Simulation summary

crystal & symmetry & system & functional & remark & formation energy [eV/atom] & experiment \\
\hline
Li$_{4}$SrBi$_{2}$ & R$\bar{3}$m, No. 166 & - & HSE06 hybrid DFT & - & -0.78 & - \\
SnGeSi$_{2}$O$_{8}$ & P1, No. 1 & - & DFT (PBEsol) & - & -2.20 & - \\
Mg$_{2}$Au$_{4}$AgAl & R$\bar{3}$m, No. 166 & - & WC & doubtful: it includes the strain energy of another functional's geometry & -0.49 & - \\
K2LiGaP2 & Ibam & - & DFT (PBEsol) & - & -0.56 & - \\
HfNiGa & P-62m & - & r2SCAN meta-GGA & - & -0.68 & - \\
Cu$_{2}$Sb$_{2}$S$_{5}$ & C2/m, No. 12 & ultrathin sheet, 1-layer & r2SCAN+D3(BJ) & - & -0.21 & - \\
Ta$_{4}$Mo$_{3}$ & C2/m, No. 12 & - & vdW-DF3-opt1 & doubtful: it includes the strain energy of another functional's geometry & -0.17 & - \\
WPt3 & P63/mmc & - & r2SCAN meta-GGA & - & -0.22 & - \\
MgLaIrGe$_{2}$ & I$\bar{4}$m2, No. 119 & - & DFT (PBEsol) & - & -0.68 & - \\
NaMnO4 & P21/c & - & r2SCAN meta-GGA & - & -1.49 & - \\
IrF3 & R-3c & - & SevenNet-l3i5 (machine-learned potential) & - & -1.31 & formation enthalpy -1013 kJ/mol for Ir2F6, or -1.312 eV/atom (0 K) \\
RbAuSeS2 & C2/c & - & r2SCAN+D4 & - & -0.57 & - \\
Sc$_{4}$PdGa$_{3}$ & P4/mmm, No. 123 & - & HSE06 hybrid DFT & doubtful: it includes the strain energy of another functional's geometry & -0.75 & - \\
InTeS & P2$_{1}$/c, No. 14 & - & r2SCAN meta-GGA & - & -0.50 & - \\
In4Ag7AuBi2Sb2 & Cm & - & DFT (PBEsol) & - & 0.01 & - \\
Al$_{5}$In$_{3}$Sb$_{4}$As$_{4}$ & Cm, No. 8 & - & DFT (PBEsol) & - & -0.04 & - \\
Ba$_{5}$V$_{5}$O$_{14}$ & P$\bar{3}$m1, No. 164 & - & BLYP & doubtful: it includes the strain energy of another functional's geometry & -2.93 & - \\
Sc$_{6}$S$_{5}$ & C2/m, No. 12 & - & optB88-vdW & - & -2.01 & - \\
Nb$_{4}$CoAs & P4/mcc, No. 124 & - & SevenNet-l3i5 (machine-learned potential) & - & -0.30 & - \\
ScNi$_{4}$Pt & Cmmm, No. 65 & - & MACE-MPA-0 (machine-learned potential) & - & -0.38 & - \\
Cs$_{2}$P$_{3}$ & Fmmm, No. 69 & - & PBEsol+D3(BJ) & - & -0.58 & - \\
AgPd5InSb & I4mm & - & optB86b-vdW & doubtful: it includes the strain energy of another functional's geometry & -0.28 & - \\
Zr$_{3}$NbS$_{8}$ & R$\bar{3}$m, No. 166 & ultrathin sheet, 1-layer & rev-vdW-DF2 & - & -1.49 & - \\
Co$_{2}$Ge$_{3}$ & C2/c, No. 15 & - & r2SCAN meta-GGA & - & 0.00 & - \\